Calculated properties

formula; space group; theory; volume [Å³/atom]; experiment
monoclinic SrGa₂Ge₂O₈; P2₁/c; HSE; 14.9; volume = 14.67 Å³/atom (diffraction)
Zr2Fe12P7; P-6; r²SCAN; 11.7; volume = 12.00 Å³/atom (diffraction)
TlI-type SnS; -; r2SCAN+rVV10; 23.9; SnS (Pnma): volume = 24.31 Å³/atom (diffraction)
monoclinic Sb₂Se₃; P2₁/c; r2SCAN+rVV10; 28.6; Sb2Se3 (Pnma): volume = 27.09 Å³/atom (diffraction)
orthorhombic InS; -; vdW-DF3-opt2; 23.6; volume = 23.29 Å³/atom (diffraction)
monoclinic CaNiSi; P2₁/c; r²SCAN; 18.5; -
YPd2Ge; Pnma; r²SCAN; 18.2; -
hexagonal Zr₂Ni₃Si; P6₃/mmc; r²SCAN; 14.0; -